How well do first-principles methods describe Y3Cu3Sb4 (I-43d)?

### Lattice thermal conductivity at 300 K
| source | value | notes |
|---|---|---|
| r2SCAN | 2.5 W/(m K) | calculated |
| Boltzmann equation in the hybrid HSE06 | 2.54 W/(m K) | calculated |
| Boltzmann equation in r²SCAN+rVV10 | 2.82 W/(m K) | calculated |
| expt. | 3.8 W/(m K) | thermal conductivity, 300 K, less the electrons' part |